Pt₂STe, ultrathin sheet by DFT-PBE (remark: without LO-TO splitting) → highest phonon wavenumber at q = 0 (without LO–TO splitting) 249 cm⁻¹
HfZr₂S₃Se₃ in P3m1, #156, uniaxially strained by -3% along [112̄0] by hybrid DFT (HSE06) → calculated minimum direct band gap 1.721 eV
HfTi₂ZrO₈ in Pmm2, #25, under +5.4% shear between [010] and [001] by DFT-PBEsol → mean distance to the closest neighbouring atom 1.979 Å, minimum first-shell distance around Hf 2.011 Å, largest Hf–ligand distance in the first coordination shell 2.137 Å
BaCuGaP₂ in I4̄m2, #119, uniaxially strained by -0.5% along [100] by DFT-PBEsol (remark: doubtful) → density of states within about 0.2 eV of the Fermi energy 0.111 states/eV per atom, σ_uniaxial (tensile > 0) -0.755 GPa
NbP in I41md by LAK → calculated E_gap 0.00 eV; vs experiment: band gap = 0 eV (non-centrosymmetric tetragonal, metallic, no gap)
WReSe₄ in P6̄m2, #187, under an applied pressure of 1 GPa by DFT-PBEsol → density of states within about 0.2 eV of the Fermi energy 0.540 states/eV per atom
Tl₃AsO₃ in R3m, #160 by DFT-PBE → conduction-band effective mass 0.60 m_0
Sn₄GeSi₃ in Pmm2, #25, +1.2% (010) biaxial strain by PET-OMat-S (machine-learned potential) → strain energy 2.524 meV atom⁻¹, ⟨σ∥⟩ (tension positive) 1.212 GPa
WMoSe4, sheet, +1% biaxial strain in its plane by Stillinger-Weber (force field) (remark: without LO-TO splitting) → highest phonon wavenumber at q = 0 (without LO–TO splitting) 392 cm⁻¹
CaSnO₃ (calcium metastannate) in R3m, #160, under an applied pressure of 16 GPa by DFT (LDA) → calculated minimum direct band gap 4.013 eV
Hf₂MoN₃ in P3̄m1, #164, -1.2% (0001) biaxial strain by PET-OMAD-S (machine-learned potential) → strain energy 4.280 meV atom⁻¹, ⟨σ∥⟩ (tension positive) -4.655 GPa
TiPtSe4 in P-3m1, -1% biaxial strain in the (0001) plane by GFN1-xTB (tight binding) (remark: doubtful: it relaxed to a cell whose proportions differ from the given one's by over 8%) → calculated E_gap 0.00 eV
Ga₂AlBAs₄ in Pm, #6, uniaxially strained by -0.75% along [100] by GFN1-xTB (tight binding) → atomic volume 20.3 Å3/atom
TiSn₃S₄Se₄ in P3m1, #156, -1.5% (0001) biaxial strain by PBE+D3(BJ) (remark: doubtful: the gap is so narrow that the bands may be crossed or inverted) → calculated E_gap 0.04 eV
TiTaNbN₃ in P3m1, #156, under an applied pressure of 10 GPa by DFT-PBEsol → volume change -2.839 %
NbW2S6, sheet, +2% biaxial strain in its plane by DFT-PBEsol → electron work function 5.83 eV
HFeO2 in Cmcm by DFT (r2SCAN) (remark: not the ground state) → density of states within about 0.2 eV of the Fermi energy 0.186 states/eV per atom, DOS spin polarization near EF 31.53 %, maximum local spin moment 4.132 μ_B; vs experiment: HFeO2 (α (goethite), Pnma): ordered moment = 4 μB (for Fe)
rock-salt TaC in Fm-3m by DFT (r2SCAN) → atomic volume 11.2 Å3/atom; vs experiment: volume = 11.04 Å³/atom (diffraction)
Ba₂ScNbSe₆ in Fm3̄m, #225 by DFT (r2SCAN) → theoretical density 5.306 g cm⁻³, mean distance to the closest neighbouring atom 2.780 Å, cell length a 10.35 Å, Se-site bond length averaged over the 2 nearest neighbours 2.588 Å
HfZrGe2O8 in P-4m2 by DFT-PBE → theoretical density 6.870 g cm⁻³, mean distance to the closest neighbouring atom 1.958 Å, cell length a 3.461 Å, length of lattice vector c 10.96 Å, Ge-site bond length averaged over the 4 nearest neighbours 1.931 Å
elpasolite Cs2NaLaCl6 in Fm-3m by DFT-PBEsol → atomic volume 32.3 Å3/atom
La₂PbTiO₆ in R3̄, #148 by MACE-MPA-0+D3(BJ) (machine-learned potential) → formation energy per atom -3.02 eV atom⁻¹
PdSeS in P2₁/c, #14, uniaxially strained by -1% along [001] by rev-vdW-DF2 → cell length a 5.732 Å, lattice parameter b 7.696 Å, length of lattice vector c 5.596 Å, theoretical density 5.851 g cm⁻³, mean distance to the closest neighbouring atom 2.300 Å, minimum first-shell distance around S 2.133 Å
Cd₃Zn₃STe₅ in P3m1, #156 by PBEsol+D3(BJ) → atomic volume 28.9 Å3/atom